Computed values

At the PET-MAD-S 1.6 (machine-learned potential) level, tetragonal BaHfO6SnSr in P42/mmc (-1.5% (001) biaxial strain) shows a mean atomic volume of 13.7 Å³/atom. According to SevenNet-l3i5 (machine-learned potential), orthorhombic BaSi (barium monosilicide) in Cmcm (remark: without LO-TO splitting) has an ω_max(Γ) of 255 cm^-1. According to DFT (PBE), trigonal NbS2Se2Ta in P3m1 (+1.5% (0001) biaxial strain) has a N(E) within ~0.2 eV of EF of 0.844 states/eV per atom. At the hybrid DFT (HSE06) level, cubic MnO6Pb2Ti in Fm-3m (remark: not the ground state) shows a net spin moment of 0.30 Bohr magnetons per atom. At the rVV10 level, Hf3Co3GeSi2 in P-6 shows a formation energy from the elements of -0.67 eV atom⁻¹. At the MACE-MPA-0 (machine-learned potential) level, hexagonal Co6MoTi in P-6m2 (+2.4% (0001) biaxial strain) shows an energy difference ΔE with respect to the unstrained lattice of 16.20 meV atom⁻¹ and a half-trace of the in-plane stress tensor (compression negative) of 8.956 GPa. According to HSE06@PBE, 2H-tungsten(IV) selenide in P63/mmc ([0001] axis strained by -4.5%, remaining dimensions unchanged) has a calculated electronic band gap of 1.01 eV. When WSe2 (P63/mmc) is measured, the band gap is 1.2 eV (n-type). At the DFT (PBEsol) level, tetragonal ordered Ba0.5Sr0.5O in P4/mmm (at a pressure of 3 GPa) shows an a-axis lattice constant of 3.748 Å, a c-axis lattice parameter of 5.295 Å, a crystallographic density Dx of 5.735 g/cm^3, a mean NN distance of 2.648 Å, a shortest Ba–X distance (X in the first shell) of 2.648 Å and a longest Ba bond length in the first coordination shell of 2.650 Å. According to DFT (r2SCAN), MgCdZn4O6 in P2/m (+0.8% biaxial strain in the (001) plane) has an a-axis lattice constant of 5.400 Å, a lattice constant b of 3.093 Å, a c-axis lattice parameter of 7.471 Å, a crystallographic density Dx of 6.577 g/cm^3, a mean NN distance of 2.142 Å and a shortest Mg–X distance (X in the first shell) of 2.161 Å. At the DFT (PBE) level, monoclinic CN2NbW2 in Pm shows a mean atomic volume of 11.3 Å³/atom. At the mBJ level, 24R-carborundum (+3% (0001) biaxial strain) shows a hole eff. mass (directional harmonic avg.) of 0.532 m₀. Experimentally, unstrained SiC (α, hexagonal, P63mc) has a hole mass of 1 m_e. At the DFT (r2SCAN) level, rhombohedral AsGaInSb in R3m shows a formation energy from the elements of -0.32 eV atom⁻¹. At the DFT (PBEsol) level, TiSiO4 in R-3m shows a me* of 3.07 m₀. At the PET-MAD-S 1.6 (machine-learned potential) level, monoclinic O5WZr in Pm shows a mean atomic volume of 13.6 Å³/atom. According to PW91+U, tetragonal CdFeO2 in P4/mmm (at a pressure of 3 GPa) has a N(E) within ~0.2 eV of EF of 0.069 states/eV per atom, a spin polarisation near the Fermi level of 63.95 % and a maximum site-projected spin moment of 3.701 Bohr magnetons. According to DFT (PBE), monoclinic HfO6Si2 in C2 has a mean atomic volume of 16.2 Å³/atom. According to optB88-vdW, tetragonal CdO2Sn in P4mm (using the SnZnO2 cell parameters) has a C11 of 37.76 GPa, a C12 of 77.03 GPa, a C13 of 10.61 GPa, a C33 of 22.69 GPa and a C44 of -29.88 GPa. According to SevenNet-l3i5 (machine-learned potential), NaMgF3 in Pnma (+4.5% uniaxial strain along [100]) has a mean atomic volume of 12.0 Å³/atom. Experiment gives unstrained NaMgF3 (Pnma) a volume of 11.31 Å³/atom (diffraction). At the MACE-MPA-0 (machine-learned potential) level, monoclinic I4PdPt in Pc shows a formation energy from the elements of -0.37 eV atom⁻¹. At the DFT-LDA level, trigonal ordered ReS1.5Se0.5 in P3m1 (remark: doubtful: it includes the strain energy of another functional's geometry) shows a formation energy from the elements of -0.38 eV atom⁻¹. According to PET-OMat-S (machine-learned potential), cubic AlHfPdZr in F-43m has a formation energy from the elements of -0.21 eV atom⁻¹. At the PET-OMat-S (machine-learned potential) level, tetragonal Fe4Ni3Pt in I4/mmm (remark: without LO-TO splitting) shows an ω_max(Γ) of 293 cm^-1. At the DFT (PBEsol) level, monoclinic ordered Ga0.25Al0.75N in Pm (-1% (010) biaxial strain) shows an ε(0) of 9.0. According to DFT-LDA, monoclinic ordered SnTe1.5S0.5 in Cm (+3% (010) biaxial strain) has a N(E) within ~0.4 eV of EF of 0.421 states/eV per atom. At the SevenNet-l3i5 (machine-learned potential) level, rhombohedral STeW in R3m (remark: doubtful: it includes the strain energy of another functional's geometry) shows a formation energy from the elements of -0.36 eV atom⁻¹. At the DFT-LDA level, BiSbSe2Te in R3m shows a formation energy from the elements of -0.23 eV atom⁻¹. According to PET-OMat-S (machine-learned potential), tetragonal MnNiPb2Y2 in P-4m2 has a G_VRH of 29.78 GPa, a VRH Young's modulus of 78.08 GPa, a C11 of 108.5 GPa, a C12 of 39.71 GPa, a C13 of 51.80 GPa and a C33 of 118.8 GPa. At the DFT (PBEsol) level, rhombohedral As2PbSn in R3m shows a mean atomic volume of 29.6 Å³/atom. According to MACE-MPA-0 (machine-learned potential), cubic Laves phase lanthanum dialuminide in Fd-3m has a mean atomic volume of 22.4 Å³/atom. At the PET-OMat-S (machine-learned potential) level, hexagonal Au2BiGaGd2 in P-6m2 shows a frequency of the lowest Γ-point optical mode (negative values denote imaginary frequencies) of -71.93 cm^-1. According to DFT (PBE), rhombohedral ordered Mg0.625Zn0.375O in R3m (+0.5% (0001) biaxial strain) has an a-axis lattice constant of 3.027 Å, a c-axis lattice parameter of 60.19 Å, a crystallographic density Dx of 4.647 g/cm^3, a mean NN distance of 2.143 Å, a shortest O–X distance (X in the first shell) of 2.112 Å and a longest O bond length in the first coordination shell of 2.207 Å. According to MACE-MPA-0 (machine-learned potential), BaSn5 in P6/mmm has a formation energy from the elements of -0.31 eV atom⁻¹.